crystal	symmetry	system	theory	result	experimental value
Sc2Ni3Ge4	Cmce	(101) surface	DFT (r2SCAN)	ΔE_ads of undissociated CH4 at the r²SCAN level -0.24 eV	-
ScSb3Te6	R-3m	-	hybrid DFT (HSE06)	calculated minimum direct band gap 1.10 eV	-
Mn2VGe	F-43m	transition: Curie	DFT (r2SCAN)	energy of the spin-disordered state relative to the magnetically ordered state 157 meV per spin; local magnetic moment size in the magnetically disordered state relative to the ordered state 83 %; pressure change ΔP induced by magnetic disorder -6.6 GPa	-
U3Ni4Si4	Immm	-	DFT (r2SCAN)	density 9.66 g/cm^3; formation energy with respect to competing phases 34 meV per atom; cohesive energy 5.48 eV atom⁻¹; DOS at E_F 1.09 per eV per atom	-
ScInS3	Cmc21	-	r2SCAN+rVV10	density 3.65 g/cm^3; formation energy with respect to competing phases 52 meV per atom; cohesive energy 4.66 eV atom⁻¹	-
Sr3Bi2Te2S4	R-3m	-	r2SCAN+rVV10	average volume per atom 29.5 Å³ per atom	-
Zr6Ni2N(3 1 0) surface	C2/m	spin-paired calculation	DFT (r2SCAN)	WF 3.71 eV	-
Cu11In9	P2/m	-	DFT (r2SCAN)	modulus of rigidity 46 GPa; Young's modulus 120 GPa	-
RbLaSiS4(2 1 0) surface	Pnma	-	DFT (r2SCAN)	surface formation energy 0.28 J/m²	-
Ac2S3 (actinium sulfide)	Pnma	neutral missing sulfur atom (v_S)	DFT (r2SCAN)	net moment change per monovacancy (ΔM_vac) 0.00 Bohr magnetons	-
Pb15Zr16WO48	P1	-	DFT (r2SCAN)	ΔE_f -2.66 eV atom⁻¹	-
InAl3P4	P-43m	palladium substitutional on aluminum (Pd_Al)	the study of a defect (r2SCAN, along one configuration coordinate)	FWHM of the defect emission band at 300 K 0.26 eV; defect Huang-Rhys factor S 6.1	-
MgPSe2S	C2/m	-	the study of doping limits (r2SCAN+rVV10, against HSE06's band edges)	n-type pinning energy below the CBM 1.07 eV; VBM-referenced Fermi energy at the hole-doping limit 0.14 eV	-
CuAl7Ti8N16(3 1 2) surface	P-1	-	DFT (PBEsol)	WF 3.12 eV	-
HfTiN2	R-3m	neutral N vacancy, N-rich	DFT (r2SCAN)	ΔE_f 3.35 eV	-
NaBiTe2(10-14) surface	R-3m	-	DFT (r2SCAN)	ionization potential 5.02 eV	-
Sr3WO6	R-3	-	r2SCAN+rVV10	ΔE_f -3.02 eV atom⁻¹	-
Sr2Au3Cd5	Ibam	-	DFT (r2SCAN)	B_0 54 GPa	-
2H-tantalum disulfide	P63/mmc	-	r2SCAN+D4	B_0 49 GPa	-
Cu2CdSiSe3S	Cm	(111) surface	DFT (r2SCAN)	surface formation energy 0.45 J/m²	-
Ni2Pt3	P-1	(100) surface	RPBE	H adsorption energy (RPBE) -0.37 eV; S adsorption energy (RPBE) -1.409 eV; RPBE adsorption energy of H relative to that of S 1.04 eV	-
CdIn2Se4 (cadmium indium selenide)	I-42m	(0 0 1) surface plane	r2SCAN+rVV10	ionization potential 5.44 eV	-
SbTe5	P2/m	-	r2SCAN+rVV10	modulus of rigidity 9 GPa; Young's modulus 24 GPa	-
Zr5Pb3	P63/mcm	-	DFT (PBEsol)	average volume per atom 22.9 Å³ per atom	volume 23.04 Å³/atom (diffraction)